| crystal | symmetry | method | volume [Å³ per atom] | measured |
|---|---|---|---|---|
| PaTl2Sb2Se6 | C2/m, No. 12 | r²SCAN+rVV10 | 31.0 | - |
| ScNaFr2F6 | Fm-3m, No. 225 | DFT (r2SCAN) | 18.0 | - |
| BiMn2Te | P-6m2, No. 187 | DFT (r2SCAN) | 24.6 | - |
| GaMg4Ba | Pmma, No. 51 | DFT (r2SCAN) | 27.3 | - |
| CrMo3Ta4 | P4/mmm, No. 123 | DFT (r2SCAN) | 16.2 | - |
| SnAl3La4 | Pmm2, No. 25 | DFT (r2SCAN) | 30.6 | - |
| Pt3Ca2As | R-3m, No. 166 | DFT (r2SCAN) | 18.6 | - |
| SnZnAg14 | Amm2, No. 38 | DFT (r2SCAN) | 17.5 | - |
| Pb4Zn2Si3O11(SO4) | P21 | DFT (r2SCAN) | 14.3 | volume = 14.39 Å³/atom (diffraction) |
| Hg2LiIO6 | R-3, No. 148 | DFT (r2SCAN) | 12.1 | - |
| La2NaSbO6 | R-3, No. 148 | DFT (r2SCAN) | 13.8 | - |
| Y2PdCu3 | Pmm2 | DFT (r2SCAN) | 18.7 | - |
| Sn2CuSrSe4 | Cmcm, No. 63 | r²SCAN+rVV10 | 25.1 | - |
| U4P3Se | Pmmm | DFT (r2SCAN) | 23.6 | - |
| Hf4Co2In4Sn | P2/m | DFT (r2SCAN) | 19.9 | - |
| PdRu2Ti3 | P4/mmm, No. 123 | DFT (r2SCAN) | 14.8 | - |